Ni₂Au₂In₅Bi [#156] by r2SCAN+rVV10 => atomic volume 20.7 Å³ per atom
HgSiSe [#156], at 3 gigapascals by WC => atomic volume 20.3 Å³ per atom
ordered Si₀.₁₂₅Ge₀.₈₇₅ [#8] by AM05 => atomic volume 22.7 Å³ per atom
PdPt₅ [#12], at 5 gigapascals by EAM (force field) => atomic volume 14.7 Å³ per atom
CuSn₆Sb₂ [#189] by PET-OMat-S (machine-learned potential) => atomic volume 26.8 Å³ per atom
Ag₄Ru₅ [#139] by PET-OMat-S (machine-learned potential) => atomic volume 15.5 Å³ per atom
wurtzite-stannite Cu₂HgGeS₄ [#31], +2.25% isotropic strain within the (010) plane by DFT-PBEsol => atomic volume 20.1 Å³ per atom; vs expt.: unstrained Cu2HgGeS4 (I-42m): volume = 19.84 Å³/atom (diffraction)
YGeTaO₆ [#162] by DFT-HSE06 => atomic volume 12.2 Å³ per atom
Mg₂NiSe₄ [#74] by DFT-r2SCAN => atomic volume 22.0 Å³ per atom
Ni₃CuAl₂ [#156], +2.4% isotropic strain within the (112̄0) plane by DFT (LDA) => atomic volume 11.7 Å³ per atom
Zr₂CuAs₂ [#194] by DFT-HSE06 => atomic volume 17.8 Å³ per atom
La₃YAu₄Pb₄ [#12] by DFT-HSE06 => atomic volume 26.8 Å³ per atom
TlAs₂ [#191] by DFT-r2SCAN => atomic volume 23.1 Å³ per atom
Fe2YO [Imma] by DFT-PBEsol => atomic volume 13.8 Å³ per atom
Ru₂NiCu₅ [#12], at 5 gigapascals by DFT-PBEsol => atomic volume 11.7 Å³ per atom
Pb₅SnTe₆ [#12] by WC => atomic volume 33.5 Å³ per atom
Ti2ZrRuN4 [P-6m2] by PET-OMat-S (machine-learned potential) => atomic volume 10.6 Å³ per atom
Fe₂Te₃O₁₂ [#14] by CHGNet 0.3.0 (machine-learned potential) (remark: not the ground state) => atomic volume 16.0 Å³ per atom
RuCu₂ [#63] by MACE-MPA-0 (machine-learned potential) => atomic volume 12.7 Å³ per atom
Pd₃Ag₂ [#123], +2% isotropic strain within the (001) plane by EAM (force field) => atomic volume 15.7 Å³ per atom
Hf₃PtS₈ [#164] by rev-vdW-DF2 => atomic volume 21.1 Å³ per atom
Fe₃Sn [#194], +1% isotropic strain within the (101̄0) plane by DFT-HSE06 (remark: doubtful: the cells may differ in a second way, such as a distortion that only some of them made, so their differences needn't come from the stated change) => atomic volume 14.9 Å³ per atom; vs expt.: unstrained Fe3Sn (P63/mmc): volume = 13.98 Å³/atom (diffraction)
PbHgZn₂Te₂Se₂ [#1] by DFT-PBEsol => atomic volume 29.0 Å³ per atom
Ba3SrCo2O9 [P-3m1] by DFT-PBEsol => atomic volume 14.2 Å³ per atom